{"compound": "triiron tetraselenide (Fe3Se4)", "space_group": "C2/m", "system": "-1.6% biaxial strain in the (010) plane", "method": "DFT-PBEsol", "lattice parameter a [Å]": 11.70, "b lattice parameter [Å]": 3.467, "unit-cell edge length c [Å]": 5.848, "mass density [g/cc]": 7.582, "mean nearest-neighbor separation [Å]": 2.342, "shortest Se–X distance (X in the first shell) [Å]": 2.316, "experimental value": "Fe3Se4 (C2/m): b = 3.54 Å (diffraction, on the paper's own axes); unstrained Fe3Se4 (monoclinic, pseudo NiAs type, C2/m): density 6.52 g/cm³ (powder, 293 K, X-ray density from cell, neutron diffraction)"}
{"compound": "t-tellurium", "method": "DFT-PBE", "average volume per atom [Å^3/atom]": 34.6, "experimental value": "volume 34.00 Å³/atom (diffraction)"}
{"compound": "TaCrCN", "space_group": "R3m", "method": "SCAN", "net magnetic moment μ [μB/atom]": 0.50}
{"compound": "Mg5CuO6", "space_group": "C2/m", "method": "DFT-PBE", "net magnetic moment μ [μB/atom]": 0.08}
{"compound": "germanium telluride (GeTe)", "system": "sheet, -1% biaxial strain in its plane", "method": "DFT-PBEsol", "mean nearest-neighbor separation [Å]": 2.698, "thickness between the outermost atoms [Å]": 3.070, "shortest Te–X distance (X in the first shell) [Å]": 2.698, "longest Te–neighbour distance in the first coordination sphere [Å]": 3.044}
{"compound": "ScBi2FeO6", "space_group": "R3", "method": "DFT-PBE", "average volume per atom [Å^3/atom]": 13.7}
{"compound": "B3 aluminum arsenide", "method": "DFT (r2SCAN)", "average volume per atom [Å^3/atom]": 22.9, "experimental value": "volume 22.67 Å³/atom (diffraction)"}
{"compound": "AlB2P3", "space_group": "Cmcm", "system": "at 1 GPa", "method": "DFT (LDA)", "average volume per atom [Å^3/atom]": 16.6}
{"compound": "SnCdSTe", "space_group": "R3m", "method": "rev-vdW-DF2", "remark": "doubtful", "N(E) within ~0.2 eV of EF [states/eV per atom]": 0.098}
{"compound": "InAl5P2As4", "space_group": "Pmm2", "system": "+2.4% biaxial strain in the (010) plane", "method": "GFN1-xTB (tight binding)", "average volume per atom [Å^3/atom]": 22.9}
{"compound": "Al4HfZrC5", "space_group": "R3m", "method": "DFT (r2SCAN)", "ΔEf [eV per atom]": -0.59}
{"compound": "Ba2Ag2PBi", "space_group": "P-6m2", "method": "optB88-vdW", "remark": "doubtful: it includes the strain energy of another functional's geometry", "ΔEf [eV per atom]": -0.72}
{"compound": "Gd3AlGe", "space_group": "Pm-3m", "method": "DFT-PBE", "theoretical VBM–CBM gap [eV]": 0.00}
{"compound": "BaPbSn2O6", "space_group": "P4/mmm", "system": "-3% uniaxial strain along [110], other dimensions held", "method": "HSE06@PBE", "theoretical minimum direct band gap [eV]": 3.353}
{"compound": "Fe6CoPt5", "space_group": "P4/mmm", "method": "DFT (LDA)", "net magnetic moment μ [μB/atom]": 1.62}
{"compound": "Cd4SSe2Te", "space_group": "P3m1", "system": "+1% biaxial strain in the (0001) plane", "method": "PET-OMAD-S (machine-learned potential)", "lowest zone-centre optic mode frequency (negative when imaginary) [cm^-1]": 26.33}